Calculated properties

Formula; Space group; System; lab value; Theory; Remark; Result
UO3 (uranium(VI) oxide); P63/mmc; -; UO3 (P21): band gap 2.17 eV (experimental value quoted from Idriss); HSE06; -; calculated smallest direct band-gap energy Eg,dir 3.25 eV
ordered ZnGeAs1.5P0.5; Fmm2; -; -; r2SCAN+D4; -; "ρ_calc 5.12 g/cm3; E_compound − E_competing phases 30 meV per atom"
Li4Sr3Si2N6; C2/m; -; -; r²SCAN; -; "ρ_calc 3.91 g/cm3; E_compound − E_competing phases -17 meV per atom; cohesive energy (E_coh) 4.39 eV atom⁻¹"
Li2AuSb; F-43m; compare: mixture; volume 16.71 Å³/atom (diffraction); GGA-PBEsol; -; "PBEsol equilibrium volume 17.23 Å3/atom; energy of formation ΔEf (GGA-PBEsol) -0.552 eV atom⁻¹"
PbP; Fm-3m; -; -; r²SCAN; -; heat of formation 0.1 eV atom⁻¹
Li5P; R3m; -; -; r²SCAN; -; average volume per atom 17 Å3/atom
Zr2TiNbSb2; P-4m2; -; -; GGA-PBEsol; -; magnetization M 0.0 μ_B/atom
ordered BiI0.5Cl0.5; C2/m; -; -; r2SCAN+rVV10; -; "highest hole effective mass in any crystal direction 1.14 m₀; splitting between the top two valence bands at the VBM 0.41 eV; smallest vertical gap to the next band up among states near the conduction band edge 0.24 eV; minimum splitting between the top two valence bands near the VBM 0.31 eV; larger of the average electron and hole effective masses 0.41 m₀"
3R-Ta2CS2; R-3m; -; -; r2SCAN+rVV10; -; heat of formation -1.1 eV atom⁻¹
ZnBe(SeCN)4; I-4; -; -; r²SCAN; -; "ρ_calc 2.88 g/cm3; E_compound − E_competing phases 264 meV per atom; cohesive energy (E_coh) 4.67 eV atom⁻¹"
La2Ni2I; Ama2; -; -; GGA-PBEsol; -; "ρ_calc 6.94 g/cm3; N(EF) 0.70 per eV per atom"
Mg5CdTe2O12; P1; -; -; a calculation of effective masses (r2SCAN on PBE0's structure, without spin-orbit coupling); -; magnitude of the exchange splitting of the valence band edge 0.00 eV
NaLi2BN2; I4/mmm; -; -; HSE06; without LO-TO splitting; highest optical phonon frequency at Γ 1751 cm^-1
LaB3C3; Pmma; -; -; r²SCAN; -; magnetization M 0.0 μ_B/atom
LaFeBeB; Pc; -; -; r2SCAN+rVV10; -; magnetization M 0.0 μ_B/atom
CsSb(CO3)F2; P21; -; -; r²SCAN; -; heat of formation -2.0 eV atom⁻¹
Mg2Zr2S5; P-3m1; -; -; r2SCAN, from the optical spectrum; -; intraband plasma energy ħω_p 2.90 eV
Li2MgPb3; P4/mmm; -; -; r2SCAN, for the best-conducting or the mean polarisation; -; energy of the lowest-lying plasmon mode for the most conducting or the mean polarization 3.23 eV
TiNi2ZnAl4; I4/mmm; -; -; r²SCAN; -; average volume per atom 14 Å3/atom
Ge(NH3)F2; Cm; -; -; HSE06+D3; -; calculated band-gap energy 4.7 eV
NaAg2SbCl6; R-3; -; -; r2SCAN+rVV10; -; magnetization M 0.0 μ_B/atom
CaPdAl; Pbcm; -; -; r²SCAN; -; "solar absorptance of a flat surface 38 %; localized surface plasmon resonance quality factor −ε1/ε2 at 250 nm 0.17; optical reflectance for 250 nm light 37 %; visible light transmission (VLT) at 10 nm film thickness 32 %; 250 nm reflectivity contrast between light polarizations 4 points"
RbSrBiO3; P63; -; -; r²SCAN; -; ε∞ (r2SCAN) 3.52
K3PdH3; P4/mbm; -; -; r2SCAN+rVV10; -; magnetization M 0.0 μ_B/atom
NbSn2; Fddd; -; -; r2SCAN+rVV10; -; heat of formation -0.2 eV atom⁻¹
In5As3Te3; Pmm2; -; -; HSE06; -; average volume per atom 32 Å3/atom
Na2PbO3 (sodium plumbate); C2/m; -; -; HSE06; -; calculated band-gap energy 2.6 eV
MgHgPO4; P-1; -; -; r2SCAN+rVV10; -; calculated band-gap energy 3.3 eV
Be(OH)F; Pmn21; -; -; HSE06; -; heat of formation -2.3 eV atom⁻¹
Lu2Cd3Sn3; Fmmm; -; -; LDA; -; heat of formation -0.4 eV atom⁻¹
Th(CN2)2; I4/mmm; -; -; r2SCAN+D4; -; heat of formation -0.8 eV atom⁻¹
CaSn2Br6; P-31m; -; -; r2SCAN+rVV10; -; heat of formation -1.3 eV atom⁻¹